## hexagonal nickel monoaluminide (10-11) surface (space group P6/mmm, no. 191), thickness t = 4.8 Å
GGA-PBE results
theoretical band gap: 0.00 eV
experimental value: bulk NiAl (CsCl structure, Pm-3m): band gap = 0 eV (metallic, no gap)

## Cd4TeSe3 (space group P-43m)
BLYP results
theoretical band gap: 0.55 eV

## Ga2B4N3P3 (space group Cm)
GGA-PBEsol results
theoretical band gap: 0.00 eV

## monoclinic ordered In0.5Al0.5P (space group Cm, no. 8)
HSE results
theoretical band gap: 2.04 eV
experimental value: In0.5Al0.5P (alloy, F-43m): smallest direct gap = 2.69 eV (film, 5 K)

## Li2Mg2AsP (space group P-4m2)
GW (G₀W₀@PBE) results
theoretical band gap: 1.98 eV

## tetragonal niobium arsenide (space group I4_1md, no. 109)
DFT-LDA results
theoretical band gap: 0.00 eV
experimental value: band gap = 0 eV (a metal, no gap)

## monoclinic In2Ga2AlPAs4 (space group Cm, no. 8)
LAK results
theoretical band gap: 1.31 eV

## rhombohedral NiPt (10-10) surface (space group R-3m, no. 166), thickness t = 3.9 Å
GGA-PBE results
theoretical band gap: 0.00 eV
experimental value: bulk Pt0.5Ni0.5 (alloy, disordered fcc, Fm-3m): band gap = 0 eV (a metal, no gap)

## stishovite (silica), (110) slab, thickness t = 5.9 Å
HSE06@PBE results
theoretical band gap: 6.16 eV
experimental value: bulk SiO2 (P42/mnm): optical gap = 8.75 eV (single crystal, 290 K, optical absorption threshold)

## rhombohedral BiSbSTe2 (space group R3m, no. 160), 2D sheet, 1 ML
PBE0@PBE results
theoretical band gap: 1.80 eV

## chalcopyrite AgAlSe2 (space group I-42d)
GGA-PBEsol results
theoretical band gap: 1.00 eV
experimental value: band gap = 2.55 eV (chalcopyrite)

## ordered GeSe0.75S0.25, 2D sheet
HSE results
theoretical band gap: 1.40 eV

## ZrTiO4 (space group Pmn21), (100) surface, 5.8 Å film
HSE06+D3(BJ) results
theoretical band gap: 5.80 eV
experimental value: bulk ZrTiO4 (alloy, Pbcn): band gap = 3.65 eV (diffuse reflectance at room temperature)

## bismuth, (0001)-oriented film, ~8 Å thick, outermost Bi replaced by Sn
DFT-LDA results
theoretical band gap: 0.00 eV

## ScAlN2 (space group R3m), (11-20) surface, 11.5 Å film
BLYP results
theoretical band gap: 1.84 eV

## NaNbO3 (space group R3c)
HSE06@PBE results
theoretical band gap: 4.64 eV
experimental value: NaNbO3 (Pbcm): band gap = 3.28 eV (approximate)

## tetragonal tantalum phosphide (110) surface (space group I4_1md, no. 109), thickness t = 4.7 Å
HSEsol results
theoretical band gap: 0.00 eV
experimental value: bulk TaP (I41md): band gap = 0 eV (metallic, no gap)

## orthorhombic In3PSb2 (010) surface (space group Imm2, no. 44), thickness t = 6.7 Å
GGA-PBEsol results
theoretical band gap: 0.24 eV

## wurtzite beryllium oxide
HSE06@PBE results
theoretical band gap: 9.52 eV
experimental value: band gap = 10.5 eV (wurtzite, approximate value)

## trigonal MgHgZnS3 (11-20) surface (space group P3m1, no. 156), thickness t = 6.0 Å
GGA-PBEsol results
theoretical band gap: 1.98 eV

## orthorhombic Ga2AlAs2Sb (100) surface (space group Pmn2_1, no. 31), thickness t = 8.2 Å
HSE06@PBE results
theoretical band gap: 1.48 eV

## tetragonal GeSi5 (space group I-4m2, no. 119)
GGA-PBEsol results
theoretical band gap: 0.43 eV

## orthorhombic Cs3KP2O6F2 (space group Pmn2_1, no. 31)
HSE06@PBE results
theoretical band gap: 6.46 eV

## orthorhombic Pb2ZrSnO6 (space group Pmm2, no. 25)
GGA-PBEsol results
theoretical band gap: 1.86 eV

## alpha-lead dioxide (100) surface (space group Pbcn, no. 60), thickness t = 10.1 Å
HSE results
theoretical band gap: 0.97 eV
experimental value: bulk PbO2 (β, P42/mnm): optical gap = 1.7 eV

## 4H-SiC (space group P63mc)
GGA-PBEsol results
theoretical band gap: 2.12 eV
experimental value: band gap = 3.1 eV (4H, 298 K)

## rhombohedral KYS2 (11-20) surface (space group R-3m, no. 166), thickness t = 4.1 Å
HSE06@PBE results
theoretical band gap: 4.09 eV
experimental value: KYS2 (R-3m): band gap = 4.01 eV (doped, band edge in photoluminescence excitation)

## ilmenite-type zinc metastannate
PBE+D3(BJ) results
theoretical band gap: 1.35 eV
experimental value: optical gap = 3.7 eV (at an unstated temperature, by optical absorption)

## SiGe (space group P-3m1), (11-20) surface, 4.0 Å film, hydrogen-capped
HSE results
theoretical band gap: 3.43 eV
experimental value: Si0.5Ge0.5 (alloy, amorphous): optical gap = 1.45 eV (film, hydrogenated a-Si,Ge:H, about 50 at.% Ge, glow discharge, Tauc plot)

## monoclinic aluminum phosphate (001) surface (space group P2_1, no. 4), thickness t = 4.5 Å
GGA-PBE results
theoretical band gap: 5.50 eV
experimental value: bulk AlPO4 (phase not stated): optical gap = 8.1 eV

## NbIr3, (111) film, about 9 Å thick, with Ni for the outermost Ir
GGA-PBEsol results
theoretical band gap: 0.00 eV

## Sn2Ge2S4Te3Se, 2D sheet
GGA-PBEsol results
theoretical band gap: 0.00 eV